{"compound": "NaTcO3", "space_group": "P21/m", "method": "DFT-r2SCAN", "volume [Å³/atom]": 10.8}
{"compound": "WCoBe", "space_group": "Imma", "method": "DFT-r2SCAN", "volume [Å³/atom]": 11.2}
{"compound": "BaNi3Co2O10", "space_group": "Cmcm", "method": "r2SCAN+U+rVV10", "volume [Å³/atom]": 13.0}
{"compound": "VO2 (vanadium(IV) oxide)", "space_group": "C2/m", "method": "DFT-r2SCAN", "volume [Å³/atom]": 12.1, "experiment": "VO2 (P21/c): volume 9.84 Å³/atom (diffraction)"}
{"compound": "Mg3Hf4N8", "space_group": "R-3m", "method": "DFT-r2SCAN", "volume [Å³/atom]": 12.0}
{"compound": "La4Er2O9", "space_group": "C2/m", "method": "HSEsol", "volume [Å³/atom]": 15.3}
{"compound": "Ta6AlBi", "space_group": "P4/mmm", "method": "DFT-r2SCAN", "volume [Å³/atom]": 19.6}
{"compound": "W42Tc6Si11", "space_group": "P4mm", "method": "DFT-r2SCAN", "volume [Å³/atom]": 15.2}
{"compound": "Sr4Ir6O19", "space_group": "I23", "method": "DFT-r2SCAN", "volume [Å³/atom]": 13.8}
{"compound": "LiAgGa2O4", "space_group": "P63/mmc", "method": "DFT-r2SCAN", "volume [Å³/atom]": 10.3}
{"compound": "PbNi19O20", "space_group": "P4/nmm", "method": "r2SCAN+U", "volume [Å³/atom]": 9.9}
{"compound": "Bi2Ni2Co6Sn11Te11", "space_group": "P-1", "method": "DFT-r2SCAN", "volume [Å³/atom]": 24.3}
{"compound": "Rh3Te8", "space_group": "R-3", "method": "DFT-r2SCAN", "volume [Å³/atom]": 25.0}
{"compound": "K2Zn(N3)N", "space_group": "I4/m", "method": "r2SCAN+rVV10", "volume [Å³/atom]": 20.1}
{"compound": "TmYBi2", "space_group": "I41/amd", "method": "DFT-r2SCAN", "volume [Å³/atom]": 30.9}
{"compound": "In2SnO5", "space_group": "Cmcm", "method": "DFT-HSE06", "volume [Å³/atom]": 14.1}
{"compound": "La2HfO5", "space_group": "C2/c", "method": "DFT-HSE06", "volume [Å³/atom]": 15.2}
{"compound": "RhAgHgGe", "space_group": "F-43m", "method": "r2SCAN+rVV10", "volume [Å³/atom]": 16.7}
{"compound": "RaAc11Sb4Te8", "space_group": "P-3m1", "method": "r2SCAN+rVV10", "volume [Å³/atom]": 38.3}
{"compound": "TiGe2O6", "space_group": "C2/c", "method": "DFT-HSE06", "volume [Å³/atom]": 12.9}
{"compound": "1T-zirconium disulphide", "method": "DFT-r2SCAN", "volume [Å³/atom]": 24.0}
{"compound": "Zr2Al3C4", "space_group": "P63/mmc", "method": "DFT-r2SCAN", "volume [Å³/atom]": 12.0}
{"compound": "γ-iron(II) orthosilicate", "method": "DFT-HSE06", "volume [Å³/atom]": 10.0, "experiment": "volume 9.98 Å³/atom (296 K, diffraction)"}
{"compound": "Hg3As4O12I2", "space_group": "C2/c", "method": "r2SCAN+rVV10", "volume [Å³/atom]": 16.4}
{"compound": "MoCr3C2N2", "space_group": "Fmm2", "method": "DFT-r2SCAN", "volume [Å³/atom]": 8.7}
{"compound": "B19 WIr", "space_group": "Pmma", "method": "DFT-r2SCAN", "volume [Å³/atom]": 14.9, "experiment": "volume 14.78 Å³/atom (diffraction)"}
{"compound": "Co2TaAsO6", "space_group": "R-3", "method": "r2SCAN+U+rVV10", "volume [Å³/atom]": 12.3}
{"compound": "ZnNiMnO4", "space_group": "P4122", "method": "r2SCAN+U", "volume [Å³/atom]": 10.1}
{"compound": "Sc2ReSi2", "space_group": "Immm", "method": "DFT-r2SCAN", "volume [Å³/atom]": 17.1}
{"compound": "KBa2BiI2", "space_group": "P-3m1", "method": "r2SCAN+rVV10", "volume [Å³/atom]": 45.2}
{"compound": "LiCu2Al", "space_group": "Fm-3m", "method": "DFT-r2SCAN", "volume [Å³/atom]": 12.4}
{"compound": "BaLuGaO2Se2", "space_group": "Pnma", "method": "r2SCAN+rVV10", "volume [Å³/atom]": 22.2}